{"compound": "chalcopyrite CuInSe2", "system": "(110)-oriented surface, 10.2 Å film", "method": "HSE06 hybrid DFT", "E_vac − E_VBM [eV]": 5.65, "experiment": "CuInSe2 (I-42d): ionisation energy = 5.65 eV (single crystal, (011) face, photoelectron spectroscopy)"}
{"compound": "AlSe", "space_group": "C2/m", "system": "2D sheet, 2 layers", "method": "rev-vdW-DF2", "E_vac − E_VBM [eV]": 5.23}
{"compound": "Cu2WS2Se2", "space_group": "Cmm2", "system": "2D sheet, 1 layer", "method": "HSE06 hybrid DFT", "remark": "doubtful", "E_vac − E_VBM [eV]": 6.25}
{"compound": "ZnO", "system": "(10-10)-oriented surface, 11.4 Å film", "method": "HSE06@PBE", "E_vac − E_VBM [eV]": 7.35, "experiment": "ionisation energy = 7.82 eV ((10-10) face)"}
{"compound": "B1 CsI", "system": "(110)-oriented surface, 5.4 Å film", "method": "SCAN", "E_vac − E_VBM [eV]": 5.61, "experiment": "CsI (Pm-3m): ionisation energy = 6.4 eV (photoemission threshold)"}
{"compound": "wurtzite GaP", "space_group": "P63mc", "system": "(11-20)-oriented surface, 7.8 Å film", "method": "PBEsol+D3(BJ)", "E_vac − E_VBM [eV]": 5.57, "experiment": "GaP (F-43m): ionisation energy = 6 eV (approximate)"}
{"compound": "SnBiSbTe4", "space_group": "R3m", "system": "2D sheet, 1 layer", "method": "rev-vdW-DF2", "remark": "doubtful", "E_vac − E_VBM [eV]": 5.15}
{"compound": "InAl2As2Sb", "space_group": "Imm2", "system": "(010) surface, 8.5 Å film", "method": "DFT (PBEsol)", "E_vac − E_VBM [eV]": 4.72}
{"compound": "GeAsSe", "system": "neutral Se antisite on the Ge site (site 1 of 2) in a sheet, 24-atom cell", "method": "rSCAN", "remark": "doubtful", "E_vac − E_VBM [eV]": 5.25}
{"compound": "Ruddlesden–Popper Cs2CdCl4", "space_group": "I4/mmm", "system": "(100) surface, 5.4 Å film", "method": "HSE06 hybrid DFT", "E_vac − E_VBM [eV]": 6.98}
{"compound": "rutile TiO2", "space_group": "P42/mnm", "system": "(110) surface, 16.2 Å film", "method": "PBE0+D3(BJ)-ATM", "E_vac − E_VBM [eV]": 8.76, "experiment": "ionisation energy = 7.67 eV (single crystal, (110) face, UPS work function plus XPS valence-band edge)"}
{"compound": "PbFBr", "space_group": "P4/nmm", "system": "sheet, 1 layer", "method": "HSE06@PBE", "E_vac − E_VBM [eV]": 7.84}
{"compound": "BaTe", "system": "(110) film, about 10 Å thick, with Sr for the outermost Ba", "method": "PBE0@PBE", "E_vac − E_VBM [eV]": 5.22}
{"compound": "CuInTe2", "space_group": "P-4m2", "system": "sheet, 5 layers", "method": "PBEsol+D3(BJ)", "E_vac − E_VBM [eV]": 4.15}
{"compound": "CdBe4S3Se2", "space_group": "R3m", "system": "(11-20) surface, 3.6 Å film", "method": "HSE06 hybrid DFT", "E_vac − E_VBM [eV]": 7.09}
{"compound": "LiBSe2", "space_group": "P3m1", "system": "(11-20)-oriented surface, 5.3 Å film", "method": "HSE06@PBE", "E_vac − E_VBM [eV]": 5.67}